Computed values

| Compound | Space group | System | Functional | E_form [eV per atom] | lab value |
|---|---|---|---|---|---|
| MnMoSb₂ | P6₃/m | - | r²SCAN+rVV10 | 0.1 | - |
| Fe2Al5 | P4/mmm | - | DFT (r2SCAN) | -0.1 | Fe2Al5 (Cmcm): formation enthalpy = -178 kJ/mol (298 K, reaction of elemental powders, possibly incomplete, DSC reaction synthesis) |
| GeTa₃ | Pnma | treated as non-magnetic | DFT (r2SCAN) | -0.3 | - |
| BaCaS2 | P-3m1 | - | DFT (r2SCAN) | -2.4 | - |
| InO₃Sb | Pccn | - | r²SCAN+rVV10 | -1.6 | - |
| BeO₄Ti₂ | P2₁/c | - | r²SCAN+U | -3.1 | - |
| LaO₆Sc₃ | P2₁2₁2₁ | - | DFT (r2SCAN) | -3.8 | - |
| MoSn3As6 | P21 | - | r²SCAN+rVV10 | -0.1 | - |
| InMg₃Sr | Fm3̄m | - | DFT (r2SCAN) | -0.2 | - |
| BaSbTe₄Zn | P2₁/c | - | r²SCAN+rVV10 | -0.8 | - |
| Zr2FeSi2 | P4/mbm | - | DFT (r2SCAN) | -0.8 | - |
| Ca₂Si (dicalcium silicide) | Fm3̄m | - | r²SCAN+rVV10 | -0.5 | Ca2Si (Pnma): formation enthalpy = -168 kJ/mol (powder, 298 K, Knudsen effusion mass spectrometry and microbalance) |